Ti5Sb3 (Pnma): theory against experiment

Volume. Calculations give 18.86 Å³/atom with r2SCAN+rVV10, 18.45 Å³/atom with DFT-PBEsol and 19.11 Å³/atom with DFT (r2SCAN). Experiment gives 19.00 Å³/atom (diffraction).